Simulation summary

At the DFT (r2SCAN) level, CaScCuTe3 (#63) shows a hole conductivity effective mass (directional harmonic mean) of 0.333 m_e.
At the DFT (r2SCAN) level, hcp Cd (#194) (external pressure of 3 GPa) shows a minimum optical phonon frequency ω_min at the Γ point (imaginary modes negative) of 41.34 cm^-1, a phonon-limited basal-plane resistivity at 300 K of 7.763 μΩ·cm, a c-axis electron-phonon resistivity at 300 K of 11.88 μΩ·cm, a λep of 0.527 and an electronic mean free path ℓ at 300 K of 14.75 nm. Experiment gives Cd (P63/mmc) at ambient pressure a resistivity of 6.8 μΩ cm (in the basal plane, 298 K) and an electron–phonon coupling constant of 0.38 (by McMillan's formula, inverted McMillan formula from Tc and the Debye temperature). Experiment gives Cd (hcp, P63/mmc) at ambient pressure a resistivity of 7.79 μΩ cm (along c, 298 K).